Computed values

Pd₄P (Cmmm)
functional: r2SCAN meta-GGA
modulus of rigidity (G): 53 GPa
E-modulus: 146 GPa
expt.: Pd4P (amorphous): shear modulus 28.2 GPa, Young's modulus 80.5 GPa

ScAlN₂(100) (Pmc2₁) [wurtzite (11-20)] on top of AgCu₂PS₄(110) (Pmn2₁)
functional: r2SCAN+rVV10
ideal work of separation: 1.14 J/m2
minimum interfacial distance: 1.84 angstrom
interfacial dipole shift: -1.59 eV

a-SiO₂/(Cs,Na)O_x/a-HfO₂ (Cs:Na = 75:25 in the interlayer)
functional: r2SCAN meta-GGA
remark: a learned potential made the glass
additional thickness: 3.41 angstrom
formation energy E_f per cation (crystalline oxide reference): -1.51 eV

CdS(110) (F4̄3m) on top of MgB₇(010) (Imma)
functional: r2SCAN+rVV10
ideal work of separation: 2.26 J/m2
minimum interfacial distance: 1.98 angstrom
interfacial dipole shift: 0.662 eV

BaSnO₃(100) (Pm3̄m) on top of Si(110) (Fd3̄m), lattice match 2
functional: r2SCAN+rVV10
ideal work of separation: 2.68 J/m2
minimum interfacial distance: 1.66 angstrom
interfacial dipole shift: -1.01 eV

P63/mmc TaS2(0001) on Fm-3m NiSi2(111)
functional: r2SCAN+rVV10
ideal work of separation: 0.875 J/m2
minimum interfacial distance: 2.39 angstrom
Φ(film) − Φ(substrate): 1.45 eV

Pm-3m NiAl(111) on P-1 In4Sn3O12(001), fit 2
functional: r2SCAN+rVV10
remark: this method failed a lab check: work of separation
ideal work of separation: 2.78 J/m2

Cu(100) (Fm3̄m) on top of GaF₃(011̄2) (R3̄c)
functional: r2SCAN+rVV10
minimum interfacial distance: 2.22 angstrom
interfacial dipole shift: -1.37 eV

double-layer Ta₂Se
functional: r2SCAN+rVV10
interfacial normal stiffness: 72.3 GPa/nm
shear stiffness K_s: 32.9 GPa/nm
interlayer gap between outermost atomic planes: 2.78 angstrom

P-3m1 SrMg2Bi2(0001) on P-3m1 CaMg2Bi2(0001), fit 2
functional: r2SCAN+rVV10
ideal work of separation: 1.28 J/m2
minimum interfacial distance: 2.96 angstrom
interfacial dipole shift: -0.0707 eV

Mo(111) (Im3̄m) on top of ZnS(0001)A (P6₃mc) [4H polytype]
functional: r2SCAN+rVV10
remark: this method failed a lab check: work of separation
ideal work of separation: 2.07 J/m2

P6/mmm TiB2(0001) on Fm-3m Cu(100), fit 4
functional: r2SCAN+rVV10
ideal work of separation: 4.45 J/m2
minimum interfacial distance: 2.52 angstrom
Φ(film) − Φ(substrate): 0.328 eV

RbF(100) (Fm3̄m) on top of ZnAs₂(100) (P2₁/c)
functional: r2SCAN+rVV10
ideal work of separation: 0.434 J/m2
minimum interfacial distance: 2.06 angstrom
interfacial dipole shift: -2.42 eV

LaCoSi (P4/nmm)
functional: r2SCAN meta-GGA
heat of formation: -0.64 eV per atom

SnSe2 on WSeS
functional: r2SCAN+rVV10
E_bind: 15.1 meV/Å²
interlayer distance: 3.42 angstrom
dipole-induced potential step at the interface: -0.0150 eV

NaF(100) (Fm3̄m)/HgCdTe₂(112) (P4̄m2) [zincblende (110)] heterointerface, lattice match 2
functional: r2SCAN+rVV10 with HSE06 band edges
ΔE_v (film relative to the substrate): -4.51 eV
ΔE_c (film relative to the substrate): 3.89 eV

Cr₅B₆(111) (Cmmm), non-spin-polarized
functional: DFT (PBEsol)
electron work function: 5.12 eV

Ti(0001) (P6₃/mmc) on top of Cu₂O(111) (Pn3̄m)
functional: r2SCAN+rVV10
minimum interfacial distance: 1.91 angstrom
interfacial dipole shift: 0.124 eV

InP(110) (F4̄3m)/InVO₄(001) (Cmcm) heterointerface
functional: r2SCAN+rVV10 with HSE06 band edges
ΔE_v (film relative to the substrate): 2.16 eV
ΔE_c (film relative to the substrate): -1.11 eV

HfSiO₄–HfLa interface
functional: r2SCAN with HSE06 band edges
remark: a learned potential made the glass; doubtful
hole injection barrier: 5.07 eV

SiH/BiITe heterobilayer
functional: r2SCAN+rVV10 with HSE06 band edges
remark: this method failed a lab check: barrier for holes
ΔE_v (bottom layer relative to the top layer): -0.215 eV

Fm-3m Au(100) on P21/c HfO2(11-1), fit 2
functional: r2SCAN+rVV10
minimum interfacial distance: 2.19 angstrom
interfacial dipole shift: 0.586 eV

AuGa2 on BeTe(001)
functional: r2SCAN meta-GGA
specific interfacial energy: 0.513 J/m2

calcium tetrafluoroborate (I4₁/acd)
functional: r2SCAN meta-GGA
modulus of rigidity (G): 18 GPa
E-modulus: 44 GPa

SrTe(100) (Fm3̄m)/4H SiC(112̄0) heterointerface
functional: r2SCAN+rVV10 with HSE06 band edges
ΔE_v (film relative to the substrate): 0.953 eV
ΔE_c (film relative to the substrate): 0.00897 eV

nickel orthosilicate spinel
functional: r2SCAN meta-GGA
maximum local magnetic moment: 1.66 μ_B
magnetization: 0.00 T
energy change from FM to the most stable non-FM ordering: -3 meV per magnetic atom
expt.: Ni2SiO4 (Pnma): ordered moment 2.03 μB (for Ni, 2 K, neutron powder diffraction)

TaS₂(0001) (P6₃/mmc) on top of MgAu(111) (Pm3̄m)
functional: r2SCAN+rVV10
ideal work of separation: 1.55 J/m2
minimum interfacial distance: 2.35 angstrom
Φ(film) − Φ(substrate): 2.61 eV

Pt₃Te₄(0001) (R3̄m) on top of AlN(101̄0) (P6₃mc)
functional: r2SCAN+rVV10
remark: this method failed a lab check: work of separation
ideal work of separation: 0.667 J/m2

Sr2Cd2SbAsF2 (P4mm)
functional: r2SCAN+rVV10
calculated density: 5.99 g cm⁻³
formation energy ΔE_cp relative to the most competing phases: 23 meV per atom
atomization energy per atom: 3.80 eV per atom

IrO₂(100) (P4₂/mnm) on top of MgTa₂O₆(100) (P4₂/mnm)
functional: r2SCAN+rVV10
minimum interfacial distance: 1.92 angstrom
interfacial dipole shift: -0.239 eV

YSi/GaSb(110) interface
functional: r2SCAN meta-GGA
specific interfacial energy: -0.00304 J/m2

B2 cobalt aluminide (Pm3̄m)
functional: r2SCAN meta-GGA
heat of formation: -0.54 eV per atom
expt.: formation enthalpy -26.4 kcal/mol (298 K)